Computed values

formula, space group, case, functional, remark, result, experiment
MnPtAs, F-43m, on the lattice of MnPtSb, PBE, -, magnetic moment 1.37 μB per atom, -
CaMgPI, "R3m, no. 160", -, MACE-MPA-0+D3(BJ) (machine-learned potential), -, formation energy -1.27 eV per atom, -
HfSiC2, "Cm, no. 8", -, SevenNet-0 (machine-learned potential), -, volume 12.9 Å³ per atom, -
ZrIr2, Fd-3m, -, PBE, -, volume 17.0 Å³ per atom, volume 16.61 Å³/atom (diffraction)
ordered Mg0.4Zn0.6O, "I-4m2, no. 119", -1.5% axial strain in the [001] direction, LDA, -, electron effective mass 0.23 electron masses, -
SnZn3O4, "P4/mmm, no. 123", -, PBEsol, -, lowest optical phonon at the zone centre (negative if imaginary) -284.4 cm⁻¹, -
ordered Zn0.5Cd0.5Ni2O4, "F-43m, no. 216", -, CHGNet 0.3.0 (machine-learned potential), -, volume 11.0 Å³ per atom, -
AgCdN, "P-6m2, no. 187", -, SevenNet-l3i5 (machine-learned potential), -, shear modulus (Hill average) 19.35 GPa; Young's modulus (Hill average) 53.46 GPa; elastic constant C11 94.06 GPa; elastic constant C12 63.73 GPa; elastic constant C13 46.21 GPa; elastic constant C33 198.4 GPa, -
ZrV2SSe5, "P3m1, no. 156", "biaxial ε∥ = -3.6%, (0001) plane", LDA, -, computed band gap 0.00 eV, -
ZrSi7C8, "P3m1, no. 156", -, PBE, doubtful, mean electronic relative permittivity 9.908; long-wavelength refractive index (mean over directions) 3.148, -
ScInAl2O6, "R3, no. 146", "biaxial ε∥ = +1%, (11-20) plane", HSE06, "doubtful: the step to a band edge, which was taken from another method's bands, may not hold here", computed band gap 5.19 eV, -
Ba4Nb2O9, "P-3m1, no. 164", -, SCAN, doubtful: it includes the strain energy of another functional's geometry, formation energy -3.20 eV per atom, -
Cs2RbMnF5, P4/mbm, -, PBE+U, -, formation energy -2.83 eV per atom, -
Ba2LiGaO4, "P4/mmm, no. 123", -, PBEsol, -, computed band gap 1.62 eV, -
In, "I4/mmm, no. 139", -, PBEsol, -, density 7.434 g/cm³; mean distance to the nearest neighbour 3.231 Å; lattice constant a 3.893 Å; lattice constant c 3.385 Å; mean distance from the In site to its 6 nearest neighbours 3.231 Å, "density 7.31 g/cm³ (face-centred tetragonal, 293 K), a = 4.594 Å (face-centred tetragonal, face-centred tetragonal cell)"
ordered Cd0.5Zn0.5Se0.5Te0.5, "R3m, no. 160", -, PBEsol, without LO-TO splitting, highest zone-center phonon 207 cm⁻¹, -
In3AlO6, Cm, -, r2SCAN+D3(BJ), doubtful: it includes the strain energy of another functional's geometry, formation energy -2.10 eV per atom, -
V2Ti2O7, Ima2, -, PBE+U, -, formation energy -2.77 eV per atom, -
Ga2SeS, P-6m2, "+2% uniaxial strain along [1-100], other dimensions held", revPBE+D3(BJ), -, computed smallest direct gap 0.934 eV, -
2H-Si0.5Ge0.5, -, +1.2% axial strain in the [11-20] direction, PBEsol, -, "energy relative to the unstrained cell 1.415 meV/atom; uniaxial stress, positive in tension 1.759 GPa", -
SiO2, P6222, -, LDA, doubtful: it includes the strain energy of another functional's geometry, energy relative to the Imma structure -51.25 meV/atom, -
TaMoS2Se2, -, sheet, PW91, doubtful: it includes the strain energy of another functional's geometry, formation energy -0.86 eV per atom, -
GaB3N2P2, "Imm2, no. 44", "biaxial ε∥ = -0.8%, (010) plane", PBE+D3(BJ), -, computed smallest direct gap 1.752 eV, -
LaLuAl2O6, P-3m1, +1.5% biaxial strain in the (11-20) plane, r2SCAN, -, "hole mass (harmonic mean over directions) 1.970 m_e; energy relative to the unstrained cell 3.562 meV/atom; mean in-plane stress, positive in tension 3.299 GPa", -
klockmannite CuSe, "P6_3/mmc, no. 194", "biaxial ε∥ = +0.8%, (0001) plane", PBEsol, -, volume 19.7 Å³ per atom, unstrained CuSe (P63/mmc): volume 19.31 Å³/atom (diffraction)
FePtPd, "Imm2, no. 44", -, LAK, doubtful: it includes the strain energy of another functional's geometry, formation energy -0.25 eV per atom, -
SnSSe, -, two-dimensional crystal, PBEsol, -, mean in-plane Young's modulus of the sheet 65.48 N/m, -
HgZn2S2Se, "P3m1, no. 156", -, PBE, -, lattice constant a 4.003 Å; lattice constant c 20.22 Å; density 5.614 g/cm³; mean distance to the nearest neighbour 2.441 Å, -
ordered Cd0.75Zn0.25Se0.25Te0.75, "R3m, no. 160", -, r2SCAN, -, electron effective mass 0.10 electron masses, -
ordered Hf0.25Ti0.75Si0.5Ge0.5, "Pm, no. 6", -1% axial strain in the [100] direction, PBEsol, -, lattice constant a 5.050 Å; lattice constant b 3.714 Å; lattice constant c 6.665 Å; density 6.954 g/cm³; mean distance to the nearest neighbour 2.533 Å; shortest distance from Ti to its first shell of neighbours 2.541 Å, -
ZrTa7Si8, "Amm2, no. 38", -, PBE, doubtful: it includes the strain energy of another functional's geometry, formation energy -0.29 eV per atom, -
RuIr, "R-3m, no. 166", "[0001], [1-100] shear strain component = +1.2%", CHGNet 0.3.0 (machine-learned potential), -, energy relative to the unstrained cell 0.398 meV/atom; shear stress 0.776 GPa, -